fluorite-type Al2Cu was studied in r2SCAN, where its cell volume per atom equals 16 Å^3/atom. In the lab, Al2Cu (I4/mcm) shows a volume of 14.96 Å³/atom (diffraction).
Within PBE, D022 VNi3 (I4/mmm) (at 8 GPa) is found to have a cell volume per atom of 11 Å^3/atom. In experiments on VNi3 (I4/mmm) at ambient pressure, the volume is 11.14 Å³/atom (diffraction).
Cd2SSe (P-6m2) (+2.4% biaxial strain in the (0001) plane, other dimensions held) was studied in r2SCAN, where its energy relative to the unstrained structure equals 11.34 meV/atom and its mean biaxial stress (tension positive) equals 3.582 GPa.
Within PBE+rVV10L, Sc4GaN5 (R-3m) (remark: doubtful: it includes the strain energy of another functional's geometry) is found to have a formation energy per atom of -1.6 eV/atom.
Within GW (G0W0 from PBEsol), cubic zinc sulfide (at 3 GPa) is found to have a computed minimum direct band gap of 3.268 eV. Experimentally, ZnS (zincblende, F-43m) at ambient pressure has a band gap of 3.68 eV (300 K).
trigonal selenium was studied in PBE+D3(BJ), where its single-crystal elastic constant C33 equals 98.60 GPa, its single-crystal elastic constant C44 equals 37.22 GPa and its νH equals 0.220. When it is measured, the C33 is 76.1 GPa (trigonal, single crystal, 298 K), the C44 is 14.9 GPa (hexagonal, single crystal, 300 K) and the Poisson's ratio is 0.27.
niobium carbide (P6_3/mmc) was studied in MS2 (remark: doubtful), where its mean Fermi velocity ⟨vF⟩ equals 4.286 10⁵ m/s.
Within SevenNet-l3i5 (machine-learned potential), MgCdSn2O6 (R3) (at 4 GPa) is found to have a cell volume per atom of 12 Å^3/atom.
NbIr (P4/mmm) was studied in PBE, where its bulk resistivity × MFP, basal plane equals 5.781 10⁻¹⁶ Ω m² and its ρ × λ parallel to the c axis equals 6.293 10⁻¹⁶ Ω m².
Within r2SCAN+rVV10, Ga3AlN4 (R-3m) is found to have a cell volume per atom of 9 Å^3/atom.
Within PBE+D3, Al4Se3S (P3m1) is found to have an electron effective mass m* of 0.67 m_e.
Within optB88-vdW, Mo4Cr2CN (P-3m1) (on the lattice of Ti4Cr2CN) (remark: doubtful) is found to have a density of states N(E) averaged over approximately EF ± 0.2 eV of 0.900 states/eV per atom.